Calculated properties

* Ta7Si5As6S in P-4m2, tetragonal: DFT-LDA volume 15.6 Å³/atom
* LiCu2PS4 in Pnma: HSE06+D3 volume 17.7 Å³/atom
* zinc beryllium sulfide ZnBeS2 in Pmn21, orthorhombic: r2SCAN meta-GGA volume 16.9 Å³/atom
* scandium hafnium nitride Sc13Hf15N29 in Cm, monoclinic: r²SCAN+rVV10 volume 11.6 Å³/atom
* Ni2Si3P3 in R-3, rhombohedral: r2SCAN meta-GGA volume 15.2 Å³/atom
* Co2OsGe4Te2 in Pc, monoclinic: r2SCAN meta-GGA volume 18.3 Å³/atom
* Ag2HgGeSe2S2 in P1, triclinic, without spin polarization: r2SCAN meta-GGA volume 24.6 Å³/atom
* HgSbTeF7 in P-1, triclinic: r²SCAN+rVV10 volume 16.8 Å³/atom
* KBa2O(PO4) in I4/mcm, tetragonal: r2SCAN meta-GGA volume 16.8 Å³/atom
* magnesium arsenide MgAs in Pbca, orthorhombic: r2SCAN meta-GGA volume 22.5 Å³/atom
* SrLaWReN6 in R3, rhombohedral: r2SCAN meta-GGA volume 13.0 Å³/atom
* GeSiTe2 in P63mc, hexagonal: r2SCAN meta-GGA volume 28.4 Å³/atom
* manganese iron germanide MnFe2Ge3 in Cmmm, orthorhombic: r2SCAN meta-GGA volume 14.7 Å³/atom
* thorium germanide ThGe in I41md, tetragonal: r2SCAN meta-GGA volume 28.4 Å³/atom [expt.: ThGe (Fm-3m): volume 27.63 Å³/atom (diffraction)]
* AlGe2AsO8 in C2/c, monoclinic: r²SCAN+rVV10 volume 8.9 Å³/atom
* Cs24Sn7As2Te23 in P1, triclinic: HSEsol volume 45.4 Å³/atom